Simulation summary

compound & symmetry & method & remark & formation energy per atom [eV per atom] & measured \\
\hline
rhombohedral HfZnLa₂O₆ & R3̄, rhombohedral & hybrid DFT (HSE06) & - & -3.23 & - \\
trigonal AgScS₂ & P3̄m1, trigonal & DFT (r2SCAN) & - & -1.43 & - \\
B2 AlIr & Pm3̄m, cubic & RPA@PBEsol & doubtful: it includes the strain energy of another functional's geometry & -0.95 & formation enthalpy -185 kJ/mol (give or take 0.018, by direct synthesis calorimetry) \\
PbHg3ZnS5 & R3m & hybrid DFT (HSE06) & - & -0.38 & - \\
tetragonal Ag₂RhTi & I4/mmm, tetragonal & RPA@r²SCAN & - & -0.17 & - \\
tetragonal IrLaCa & I4mm, tetragonal & WC & doubtful: it includes the strain energy of another functional's geometry & -0.36 & - \\
rhombohedral Al₂Ga₂In₃As₇ & R3m, rhombohedral & DFT (r2SCAN) & - & -0.45 & - \\
tetragonal Pt₂MoW & I4/mmm, tetragonal & DFT (LDA) & - & -0.26 & - \\
trigonal Cd₃HgMg₂S₃Te₃ & P31m, trigonal & DFT (PBEsol) & - & -0.58 & - \\
Sr3Be3SbAs2H3 & R3 & hybrid DFT (HSE06) & - & -0.77 & - \\
hexagonal NaBrF₂ & P6₃/mmc, hexagonal & hybrid DFT (HSE06) & - & -1.73 & - \\
monoclinic BiTe₂ & C2/m, monoclinic & PET-OMat-S (machine-learned potential) & - & -0.15 & - \\
triclinic TiHfWO₆ & P1, triclinic & BLYP & doubtful: it includes the strain energy of another functional's geometry & -2.78 & - \\
hexagonal BeKSb & P6₃/mmc, hexagonal & r²SCAN+SOC & doubtful: it includes the strain energy of another functional's geometry & -0.35 & - \\
tetragonal B₂NP & I4̄2d, tetragonal & LAK & doubtful: it includes the strain energy of another functional's geometry & -0.43 & - \\
tetragonal Ir₂Ta₂La & I4/mmm, tetragonal & TM & - & -0.48 & - \\